DFT results

[DFT (LDA)] (11-20) Si3CGe2 surface in P3m1, thickness t = 7.2 Å: work function = 4.88 eV
[rSCAN] platinum silicide Pt2Si3 in P63/mmc, (0001) surface, thickness t = 18.0 Å: work function = 4.38 eV
[DFT-PBE] Pt-Ni compound Pt3Ni4 in C2/m, (100) surface, thickness t = 16.0 Å: work function = 5.22 eV
[WC] iridium ditelluride (IrTe2), (100) thin film, thickness t ≈ 10 Å: work function = 4.76 eV
[RPBE] (001) fcc strontium surface, thickness t = 18.0 Å: work function = 2.40 eV [expt.: Sr (Fm-3m): work function 2.59 eV (experimental value quoted from Michaelson's 1977 compilation)]
[DFT (LDA)] (100) D022 TaPd3 surface, thickness t = 5.9 Å: work function = 4.94 eV
[DFT-PBEsol] MoC in F-43m, (110) surface, 9.9 Å film: work function = 4.87 eV [expt.: MoC (phase not stated): work function 3.8 eV]
[DFT (LDA)] Ge4Se3Te, gallium at the germanium position (next to 2 Se and 1 Te) in a sheet, 1 of 16 replaced (remark: doubtful): work function = 4.64 eV
[DFT-PBE] NiSbS in P213, (001) surface, 11.9 Å film: work function = 4.65 eV
[DFT-r2SCAN] (10-10) Ti2CN surface in P-3m1, thickness t = 5.2 Å: work function = 2.89 eV
[DFT-PBEsol] (100) epsilon-Au3In surface, thickness t = 4.7 Å: work function = 4.72 eV
[DFT-PBE] magnesium copper oxide MgCuO3 in R-3, (0001) surface, thickness t = 18.2 Å: work function = 7.19 eV
[DFT-r2SCAN] tungsten digermanide (WGe2) in I4/mmm, (100) surface, thickness t = 8.3 Å: work function = 4.85 eV
[DFT-PBE] NiSi2 in Fm-3m, (110) surface, 5.8 Å film: work function = 4.99 eV [expt.: NiSi2 (Fm-3m): work function 5.03 eV]
[DFT (LDA)] chromium phosphide (CrP) in P63/mmc, (11-20) surface, thickness t = 6.0 Å (remark: doubtful): work function = 4.91 eV
[DFT-PBE] (11-20) HfNbCN surface in R3m, thickness t = 8.0 Å: work function = 3.43 eV